With SCAN+rVV10, we obtain for a substitutional Ge impurity at the P site (Ge_P) (site 3 of 3) in B5P3AsSb (R3m, no. 160) (1 in 12) (remark: doubtful: it includes the strain energy of another functional's geometry) a ΔE_sub of 1.56 eV. Calculations on a substitutional O impurity at the N site (O_N) (next to 1 Al and 3 Ga) in Ga3AlN4 (Pmm2, no. 25) (1 in 16) with DSH (remark: doubtful) yield a net spin magnetization integrated over the cell of 0.000 μ_B and a highest spin moment of any atom of 0.000 μ_B. Calculations on the (11-20) surface of CrN (P63/mmc) (4.0 Å film) with DFT (r2SCAN) yield a vacuum work function of 4.28 eV. With DFT (LDA), we obtain for AgCu3(100) surface (P4/nmm, no. 129) (8.2 Å film) a density of states within about 0.2 eV of the Fermi energy of 0.324 states/eV per atom. Calculations on Ge3Te4(010) surface (C2/m, no. 12) (9.9 Å film) with DFT (r2SCAN) yield an average nearest-neighbor distance of 2.692 Å, a geometric slab thickness excluding atomic radii of 9.554 Å and a separation of the closest pair of atoms of 2.588 Å. Calculations on neutral antisite Se on the Sn sublattice (Se_Sn) (next to 3 S and 3 Se) in Pb3SnS3Se (Cm, no. 8) (48-atom cell) with DFT-PBEsol yield a mean radial displacement of the defect's first coordination shell (positive outward) of 0.179 Å and a maximum change in position of a host atom of 0.663 Å. Calculations on GeBi4S7 (Cm) with r2SCAN+rVV10 yield a calculated widest DOS gap near the Fermi level EF of 0.992 eV and a calculated occupied-unoccupied gap of 0.992 eV. With DFT (r2SCAN), we obtain for MnRh3Pt(010) surface (P21/m, no. 11) (7.6 Å film) (remark: not the ground state; doubtful) a vacuum work function of 4.85 eV. Calculations on Se8Te3O (C2) with rev-vdW-DF2 yield a Te–neighbour distance averaged over the 2 closest atoms of 2.652 Å and an O–neighbour distance averaged over the 2 closest atoms of 1.914 Å. Calculations on a substitutional Sb impurity at the P site (Sb_P) (site 3 of 3) in In2Al4P3As3 (P3m1, no. 156) (1 in 12) with DFT (r2SCAN) yield a calculated widest DOS gap near the Fermi level EF of 1.285 eV and a calculated occupied-unoccupied gap of 1.285 eV. Calculations on a nanosheet of Ge3S2I2 (C2/m, no. 12) (1 layer) with r2SCAN+rVV10 yield an ionization energy of 5.40 eV. With DFT-PBEsol, we obtain for substitutional Mo (Mo_Ir) in fcc Ir (Fm-3m, no. 225) (1 in 27) a ΔE_sub of -1.56 eV. With DFT-PBEsol, we obtain for ZrPt7Ge2(100) surface (I4/mmm, no. 139) (6.0 Å film) a vacuum work function of 4.98 eV. With PET-OMAD-S (machine-learned potential), we obtain for a neutral vacancy on the Te sublattice (V_Te) (site 3 of 5) in a sheet of HfTe5 (30-atom cell, Hf-rich) an E_f of 0.75 eV. Calculations on IrPdSi2 (P21/m, no. 11) with DFT-PBEsol yield a V/N of 14.4 Å³ per atom. Calculations on Ag2TeS2Se(010) surface (Cmc21, no. 36) (4.2 Å film) with DFT (r2SCAN) yield an ionization energy of 5.30 eV. With DFT (r2SCAN), we obtain for a substitutional Se impurity at the Cl site (Se_Cl) (4-fold site) in RbLiCl2 (Cmcm, no. 63) (1 in 24) a ΔE_sub of 3.21 eV. With evGW0@r2SCAN, we obtain for a substitutional Se impurity at the Ni site (Se_Ni) in spinel Ni2GeO4 (1 in 8) a calculated widest DOS gap near the Fermi level EF of 2.492 eV and a calculated occupied-unoccupied gap of 2.492 eV. With MEAM (force field), we obtain for PdNi3 (P4/mmm, no. 123) a B0 of 187 GPa. As measured, CuCr2Se4 (Fd-3m) has a saturation moment per atom of 0.7157 μB (single crystal, magnetization). Calculations on spinel CuCr2Se4 with DFT (r2SCAN) yield a net magnetic moment μ of 0.75 μB/atom. With TM, we obtain for monoclinic NiCo2Se4(001) surface (C2/m, no. 12) (5.3 Å film) a density of states within about 0.2 eV of the Fermi energy of 0.910 states/eV per atom. With r2SCAN-L, we obtain for W substituting for Pt in Pt2Al3 (P-3m1) (1 in 18) a density of states within about 0.4 eV of the Fermi energy of 0.296 states/eV per atom. With WC, we obtain for the (311) surface of Cu3Si (Pm-3m) (9.7 Å film) (remark: doubtful) a density of states within about 0.2 eV of the Fermi energy of 0.329 states/eV per atom. With hybrid DFT (HSE06), we obtain for WMoAl2(110) surface (P4mm, no. 99) (11.4 Å film) a calculated band-gap energy of 0.00 eV.